Within PBE, the (1 1 0) surface of Ti₄CN₃ (P4/mmm) (film thickness 6.4 Å) is found to have a D(E) averaged from about 0.2 eV below to about 0.2 eV above E_F of 0.352 states/eV per atom.

Within SevenNet-l3i5+D3(BJ) (machine-learned potential), the neutral Mg self-interstitial (Mgᵢ) in MgGaInO₄ (R3m) (relative to the pure elements, supercell of 28 atoms) is found to have an E_form of 1.94 eV.

The (0001) surface of Rh₃W (P6₃/mmc) (film thickness 8.8 Å) was studied in PBE, where its D(E) averaged from about 0.2 eV below to about 0.2 eV above E_F equals 1.161 states/eV per atom.

BiSb₃Se₂Te₄ (Pm) was studied in PET-OMAD-S+D3(BJ) (machine-learned potential) (remark: without LO-TO splitting), where its highest-frequency Γ mode without LO–TO splitting equals 172 cm-1.

Se substituting for S (site 6 of 9) in monoclinic TaS3 (P21/m) (1 in 36) was studied in PBE+D3(BJ), where its ΔE_sub equals 0.63 eV.

AlB2-type HfB₂ (P6/mmm) was studied in PBEsol, where its lattice parameter a equals 3.127 Å, its c equals 3.447 Å, its crystallographic density D_x equals 11.38 g/cc, its average nearest-neighbour interatomic distance equals 2.036 Å and its minimum nearest-neighbour distance equals 1.805 Å. In the lab, HfB2 (P6/mmm) shows a = 3.141 Å (hexagonal) and a density of 11.2 g/cm³ (hexagonal, theoretical density).

The (1 1 1) surface of L12 Ir₃Sc (Pm3̄m) (film thickness 4.5 Å) was studied in PBE (remark: doubtful: it includes the strain energy of another functional's geometry), where its surface energy per unit area equals 2.20 J/m^2.

The (1 0 1) surface of rutile TiO₂ (P4₂/mnm) (film thickness 9.9 Å) was studied in AM05, where its ionisation energy equals 6.53 eV. When TiO2 (P42/mnm) is measured, the ionisation energy is 7.36 eV (single crystal, (001) face, photoelectron spectroscopy).

Within r2SCAN+D3(BJ)-ATM, the (0 0 1) surface of PtRu₂ (Immm) (film thickness 16.5 Å) is found to have a work function of 4.33 eV.

Within HSE06@PBE, monoclinic GaInO₃ (C2/m) is found to have a theoretical bandgap energy of 3.37 eV. In the lab, it shows a band gap of 3.3 eV (β-Ga2O3 type, approximate).

Rb substituting for Sr in cubic SrTiO3 (Pm-3m) (1 in 8) was studied in PBEsol, where its lattice parameter a equals 3.904 Å, its average nearest-neighbor distance at the 12-coordinate dopant site equals 2.834 Å and its lattice volume change on a per-atom basis equals 0.602 %.

The (1 1 0) surface of CsCl-type RbBr (film thickness 11.5 Å) was studied in LDA, where its surface energy per unit area equals 0.23 J/m^2.

A two-dimensional crystal of CdI2-type MgI₂ (2-layer slab) was studied in PBE+D3(BJ), where its ionisation energy equals 6.32 eV.

Within PBEsol, Al substituting for Zn (AlZn) (site 1 of 3) in Zn₃Cd₃S₅Te (P3m1) (1 of 9 replaced) is found to have a ΔE_sub of 0.54 eV.

Within PET-OMat-S (machine-learned potential), TaFe (Pm-3m) is found to have a bulk modulus B_0 of 207 GPa.

S substituting for N (SN) in TiN (1 of 16 replaced) was studied in PW91, where its D(E) averaged from about 0.4 eV below to about 0.4 eV above E_F equals 0.425 states/eV per atom.

The (1 0 0) surface of Rb₂SiBrI₅ (I4mm) (film thickness 15.8 Å) was studied in r2SCAN, where its surface energy per unit area equals 0.09 J/m^2.

HgCd₄MgS₆ (Cm) was studied in r2SCAN, where its theoretical bandgap energy equals 1.50 eV.

Within PBE+D3(BJ), a two-dimensional crystal of AsPS₃ (P2₁/c) (2-layer slab) is found to have an ionisation energy of 5.71 eV.

Within PBE, Lu₂Si₄TaNbO₁₆ (P4̄m2) is found to have a theoretical bandgap energy of 2.75 eV.

NbTaCN (P3m1) was studied in LDA, where its D(E) averaged from about 0.4 eV below to about 0.4 eV above E_F equals 0.380 states/eV per atom.

Within LDA, the (1 1 0) surface of ZrHfO₄ (I4₁/a) (film thickness 3.6 Å) (remark: doubtful: it includes the strain energy of another functional's geometry) is found to have a surface energy per unit area of 1.24 J/m^2.

A two-dimensional crystal of BiSbSTe₂ (R3m) (number of layers: 1) was studied in PET-OMAD-S+D3(BJ) (machine-learned potential), where its energy of cleavage equals 0.69 J/m^2.

Sb substituting for Sn (SbSn) (next to 1 Ge and 3 Si) in Sn₂Ge₅Si (P3m1) (1 of 8 replaced) was studied in PBE (remark: doubtful), where its ΔE_sub equals 0.33 eV.

Ag substituting for Hg (AgHg) (site 1 of 3) in Hg₃Cd₃Se₂Te₄ (P1) (1 of 6 replaced) was studied in LDA (remark: doubtful: it includes the strain energy of another functional's geometry), where its ΔE_sub equals 0.56 eV.

The (0 1 0) surface of NbTaN₂ (Pmm2) (film thickness 13.2 Å) was studied in PBEsol, where its work function equals 4.35 eV.

Within r2SCAN, the (1 1 0) surface of rock salt CaSe (film thickness 12.5 Å) is found to have an ionisation energy of 4.59 eV.

A sheet of 2H-WTe2 (P63/mmc) (3 layers) was studied in PBE0@PBE, where its theoretical bandgap energy equals 1.96 eV. When WTe2 (1T') is measured, the band gap is 0.06 eV (monolayer, film, epitaxial, approximate, spin-orbit gap, STS and ARPES).

The (101̄0) surface of AlN (film thickness 5.4 Å) was studied in PBEsol, where its theoretical bandgap energy equals 2.58 eV. Experiment gives bulk AlN (wurtzite, P63mc) a band gap of 6.02 eV (298 K).

Within PBE+D3(BJ), AlBNP (P6̄m2) is found to have a lattice parameter a of 3.158 Å, a c of 6.522 Å, a crystallographic density D_x of 2.440 g/cc, an average nearest-neighbour interatomic distance of 1.823 Å and an average bond length from P to its 3 closest atoms of 1.823 Å.

Within PBEsol, the (11-20) surface of ZrSiC2 (R3m) (9.9 Å film) (remark: doubtful: it includes the strain energy of another functional's geometry) is found to have a surface energy per unit area of 1.36 J/m^2.

Within PBE, In₄SiGe₃O₁₄ (R3̄m) (remark: doubtful: the cell and its end members may not have kept one structure) is found to have a mixing enthalpy with respect to Fd3̄m In₂Ge₂O₇ and Fd3̄m In₂Si₂O₇ of -0.780 meV/atom.